## orthorhombic germanium monosulfide, two-dimensional crystal, layer count 4
HSE06 results
ionization potential: 5.40 eV
lab value: GeS (orthorhombic (GeS-type, Pnma)): ionisation energy = 5.7 eV (photoemission)

## LiS2Sc (#166), (11-20)-oriented surface, film 3.7 angstroms in thickness
PBE results
calculated band gap: 2.90 eV

## zirconium silicate (#141), (110)-oriented surface, film 9.4 angstroms in thickness
PBE results
electron affinity: 3.60 eV

## FeNi (#166), Fe_{Ni}⁰ center, iron-rich, 32 atoms/cell
PET-OMat-S (machine-learned potential) results
formation energy: 0.16 eV

## SnO2 (P3221), (0001) surface, 10.4 Å film
HSEsol results
calculated smallest direct gap: 3.323 eV
lab value: SnO2 (P42/mnm): band gap = 3.6 eV (n-type)

## Ge2HfO8Si (#47)
MACE-MPA-0 (machine-learned potential) results
formation energy: -2.39 eV per atom

## Cl12FeRb4Sb (#123), V_{Cl}⁰ center (site 2 of 4), 36-atom supercell, referenced to the pure elements
PBEsol results
remark: doubtful: it includes the strain energy of another functional's geometry
formation energy: 1.04 eV

## Sn3PtSe2S6 (R-3m)
PET-OMat-S (machine-learned potential) results
elastic Debye temperature: 247.8 K

## yttrium orthovanadate (#141)
PBEsol results
lattice constant a: 7.099 Å
lattice constant c: 6.234 Å
lab value: a = 7.14 Å (H0_3 type)

## La2I3Br3 (P3), neutral O interstitial, 24-atom cell, from the pure elements
PBE results
remark: doubtful: it includes the strain energy of another functional's geometry
formation energy: -0.37 eV

## CrB-type nickel monoboride, H_{i}⁰ center, 24-atom supercell
PBE results
largest shift of a host atom: 0.078 Å

## Bi3Cl12Y (#229)
PBEsol results
volume: 38.0 Å³ per atom

## Al3AsPSb (#156), Si_{Al} center (next to 3 As and 1 Sb), doped with 8.33% silicon
r2SCAN results
lattice constant a: 4.084 Å
lattice constant c: 9.972 Å
mean distance from the doped site to its 4 nearest neighbours: 2.499 Å
change in volume per atom: -0.442 %

## Au3NbSe3S (R3m)
PW91 results
hole mass (harmonic mean over directions): 0.460 m_e

## AlCu (#166), (10-10)-oriented surface, film 6.4 angstroms in thickness
PET-MAD-S 1.6 (machine-learned potential) results
surface energy: 1.20 J/m²

## K8O12Si3Sn (#6)
SevenNet-0+D3(BJ) (machine-learned potential) results
volume: 14.9 Å³ per atom